Calculated properties

Task: estimate the rVV10 result for 1T-niobium ditelluride in P-3m1 (ε_[11-20] = -1.6%, uniaxial).
Answer: volume 28 A^3/atom
In experiments on unstrained NbTe2 (C2/m), the volume is 26.20 Å³/atom (diffraction).

Task: estimate the HSE06 result for strontium tantalum hydride (SrTaH₇) in P2₁/m.
Answer: volume 10 A^3/atom